Simulation summary

When S3VY (#62) is calculated with r²SCAN shifted to the HSE06 gap, the index of refraction for a-polarized light (589 nm) is 2.23, the refractive index n_b at 589 nm is 2.51 and the n_c(589 nm) is 2.35.
When Cl3FFeTl2 (#71) is calculated with r²SCAN+U+rVV10 shifted to the HSE06 gap, the index of refraction for a-polarized light (589 nm) is 2.13, the refractive index n_b at 589 nm is 2.16 and the n_c(589 nm) is 2.13.
We ran r²SCAN+U+rVV10 shifted to the HSE06 gap on Br6Li2MnSn (#146) and found that its index of refraction at 589 nm for light polarized perpendicular to the c-axis is 2.18 and its n_c(589 nm) is 2.17.
When Cu2LaO7Ra2Tl (#25) is calculated with r²SCAN shifted to the HSE06 gap, the index of refraction for a-polarized light (589 nm) is 2.74, the refractive index n_b at 589 nm is 2.29 and the n_c(589 nm) is 2.75.
When AlBiMg2O6 (#146) is calculated with r²SCAN shifted to the HSE06 gap, the index of refraction at 589 nm for light polarized perpendicular to the c-axis is 2.11 and the n_c(589 nm) is 2.10.
When Br2CeCl4U (#6) is calculated with r²SCAN+U shifted to the HSE06 gap, the refractive index n at 7° from [100] (λ = 589 nm) is 1.91, the RI at 589 nm (close to the ab-plane normal) is 1.95 and the index of refraction at 589 nm for light polarized almost perpendicular to the ac-plane is 1.98.
When F4MnZn (#30) is calculated with r²SCAN+U shifted to the HSE06 gap, the index of refraction for a-polarized light (589 nm) is 1.53, the refractive index n_b at 589 nm is 1.52 and the n_c(589 nm) is 1.52.
We ran r²SCAN+rVV10 shifted to the HSE06 gap on Br6CsSbSr (#149) and found that its index of refraction at 589 nm for light polarized perpendicular to the c-axis is 1.98 and its n_c(589 nm) is 1.97.
When C5H9NOS (P21/c) is calculated with r²SCAN+rVV10 shifted to the HSE06 gap, the n (λ = 589 nm, E nearly ⊥ bc) is 1.59, the refractive index n_b at 589 nm is 1.65 and the refractive index n for 589 nm light polarised at 7° to the c axis is 1.82.
When F6ThTl2 (#189) is calculated with r²SCAN shifted to the HSE06 gap, the index of refraction at 589 nm for light polarized perpendicular to the c-axis is 1.81 and the n_c(589 nm) is 1.85.
When Al6B8O24YYb (#155) is calculated with r²SCAN shifted to the HSE06 gap, the index of refraction at 589 nm for light polarized perpendicular to the c-axis is 1.69 and the n_c(589 nm) is 1.62.
When C6H8Be2F6N4 (#15) is calculated with r²SCAN+rVV10 shifted to the HSE06 gap, the refractive index n_b at 589 nm is 1.64, the refractive index n at 37° from [100] (λ = 589 nm) is 1.64 and the refractive index n for 589 nm light polarised at 48° to the c axis is 1.71.
We ran r²SCAN+rVV10 shifted to the HSE06 gap on MgCd2ZnSe4 (I-4) and found that its index of refraction at 589 nm for light polarized perpendicular to the c-axis is 2.59 and its n_c(589 nm) is 2.57.
We ran r²SCAN+rVV10 shifted to the HSE06 gap on H6LiN3Sn (#14) and found that its refractive index n_b at 589 nm is 1.89, its refractive index n at 19° from [100] (λ = 589 nm) is 1.91 and its refractive index n for 589 nm light polarised at 64° to the c axis is 1.93.
As measured, Ag3PO4 (P-43n) has a refractive index of 1.975 (powder, at 589 nm, grain immersion in index oils). As measured, Ag3PO4 (cubic H2_1, P-43n) has a refractive index of 1.975 (at 589 nm). When silver(I) phosphate (#161) is calculated with r²SCAN shifted to the HSE06 gap, the index of refraction at 589 nm for light polarized perpendicular to the c-axis is 2.04 and the n_c(589 nm) is 2.05.
When RbS4TlW (#11) is calculated with r²SCAN+rVV10 shifted to the HSE06 gap, the refractive index n at 3° from [100] (λ = 589 nm) is 2.49, the RI at 589 nm (close to the ab-plane normal) is 2.55 and the refractive index n_b at 589 nm is 2.56.
When NaOsBr6 (C2/c) is calculated with r²SCAN+rVV10 shifted to the HSE06 gap, the refractive index n at 21° from [100] (λ = 589 nm) is 2.53, the refractive index n_b at 589 nm is 2.50 and the refractive index n for 589 nm light polarised at 11° to the c axis is 2.59.
When Li3W(PO4)2 (C2/m) is calculated with r²SCAN+U shifted to the HSE06 gap, the refractive index n for 589 nm light polarised at 22° to the c axis is 1.82, the refractive index n at 22° from [100] (λ = 589 nm) is 1.85 and the refractive index at 589 nm in a direction 5° from the b axis is 1.85.
We ran r²SCAN shifted to the HSE06 gap on Ba2CuP3Zn2 (#194) and found that its index of refraction at 589 nm for light polarized perpendicular to the c-axis is 4.03 and its n_c(589 nm) is 3.83.
When C16H16N2O3S (P-1) is calculated with r²SCAN+rVV10 shifted to the HSE06 gap, the refractive index n at 27° from [100] (λ = 589 nm) is 1.65, the refractive index at 589 nm in a direction 46° from the b axis is 1.96 and the refractive index n for 589 nm light polarised at 24° to the c axis is 2.11.
We ran r²SCAN+rVV10 shifted to the HSE06 gap on Ba2SI2 (R-3m) and found that its index of refraction at 589 nm for light polarized perpendicular to the c-axis is 2.04 and its n_c(589 nm) is 2.03.
We ran r²SCAN shifted to the HSE06 gap on Sc6TcO12 (R-3) and found that its index of refraction at 589 nm for light polarized perpendicular to the c-axis is 2.38 and its n_c(589 nm) is 2.37.
We ran r²SCAN+rVV10 shifted to the HSE06 gap on TeSe (P1) and found that its refractive index n at 26° from [100] (λ = 589 nm) is 4.53, its refractive index at 589 nm in a direction 53° from the b axis is 4.81 and its refractive index n for 589 nm light polarised at 21° to the c axis is 6.16.
Experimentally, Cu2HgI4 (I-42m) has a refractive index of 2.168 (film, at 1064 nm). We ran r²SCAN+rVV10 shifted to the HSE06 gap on beta-cuprous mercuric iodide and found that its index of refraction at 589 nm for light polarized perpendicular to the c-axis is 2.75 and its n_c(589 nm) is 2.74.
When As4BeCdSi2 (#82) is calculated with r²SCAN shifted to the HSE06 gap, the index of refraction at 589 nm for light polarized perpendicular to the c-axis is 3.73 and the n_c(589 nm) is 3.90.
When I4LiY (#10) is calculated with r²SCAN shifted to the HSE06 gap with spin–orbit coupling, the refractive index n for 589 nm light polarised at 44° to the c axis is 2.10, the refractive index n_b at 589 nm is 2.15 and the refractive index n at 26° from [100] (λ = 589 nm) is 2.20.
When F5SbZn (#14) is calculated with r²SCAN shifted to the HSE06 gap, the refractive index at 589 nm normal to the ab plane is 1.64, the refractive index n_b at 589 nm is 1.68 and the index of refraction for a-polarized light (589 nm) is 1.69.
When Br4INa5 (#139) is calculated with r²SCAN shifted to the HSE06 gap with spin–orbit coupling, the index of refraction at 589 nm for light polarized perpendicular to the c-axis is 1.76 and the n_c(589 nm) is 1.75.
When Co10Ge3O16 (#166) is calculated with r²SCAN+U shifted to the HSE06 gap, the index of refraction at 589 nm for light polarized perpendicular to the c-axis is 2.09 and the n_c(589 nm) is 2.08.
We ran r²SCAN shifted to the HSE06 gap on CaO6SeTi (#163) and found that its index of refraction at 589 nm for light polarized perpendicular to the c-axis is 2.08 and its n_c(589 nm) is 1.90.
When KLiBaBr4 (P21/m) is calculated with r²SCAN+rVV10 shifted to the HSE06 gap, the refractive index n_b at 589 nm is 1.78, the n (λ = 589 nm, E nearly ⊥ bc) is 1.78 and the refractive index n for 589 nm light polarised at 6° to the c axis is 1.81.
We ran r²SCAN+rVV10 shifted to the HSE06 gap on scandium(III) telluride (#166) and found that its index of refraction at 589 nm for light polarized perpendicular to the c-axis is 4.36 and its n_c(589 nm) is 3.81.